potassium hexafluoroiodate (KIF6) (R-3) was studied in DD-RSH-CAM, where its calculated electronic band gap equals 7.59 eV.

CuAgB2S2Se2 (C2) was studied in DFT (PBEsol), where its longitudinal acoustic velocity (polycrystalline average) equals 5.289 km s⁻¹, its polycrystalline shear wave velocity equals 2.574 km s⁻¹ and its elastic Debye temperature θ_D equals 341.1 K.

Within DFT (PBEsol), BePbS2 (Pmc21) is found to have a volume per atom of 22.4 A^3/atom.

Within PET-OMat-S (machine-learned potential), Ba2Se2S (P-1) is found to have a volume per atom of 33.9 A^3/atom.

Within DFT (PBEsol), LaAuSe2 (Pnnm) is found to have a volume per atom of 27.3 A^3/atom.

Ba3SrAg4Te6 (Cm) was studied in DFT (PBEsol), where its volume per atom equals 31.2 A^3/atom.

Within r2SCAN meta-GGA, Ta5Si (R-3m) is found to have a ΔH_f of -0.08 eV/atom. Measurements on Ta5Si (phase not stated) find a formation enthalpy of -135 kJ/mol (298 K).

Within r2SCAN meta-GGA, AgMg2Ga (R3m) (remark: without LO-TO splitting) is found to have a maximum zone-center phonon frequency (no LO-TO splitting) of 258 cm-1.

Within r²SCAN+SOC, BaLaCu2Ge2 (P4mm) is found to have a ΔH_f of -0.51 eV/atom.

Ta4AuSiC2 (P-6m2) was studied in HISS, where its calculated electronic band gap equals 0.00 eV.

CsRbGe2F6 (Pm) was studied in WC, where its ΔH_f equals -2.46 eV/atom.

Nb4CuGa (I422) was studied in MACE-MPA-0 (machine-learned potential), where its ΔH_f equals -0.10 eV/atom.

NaLaSn2O6 (R3) was studied in DFT (PBEsol), where its volume per atom equals 12.8 A^3/atom.

NbTi2SiC4 (P3m1) was studied in OFR2, where its ΔH_f equals -0.19 eV/atom.

Within MS0, bismuth oxyselenide (Bi2O2Se) (I4/mmm) is found to have a volume per atom of 18.6 A^3/atom. As measured, it has a volume of 18.49 Å³/atom (diffraction).

Within r²SCAN+rVV10, TaNb2P3 (Imm2) is found to have a volume per atom of 15.8 A^3/atom.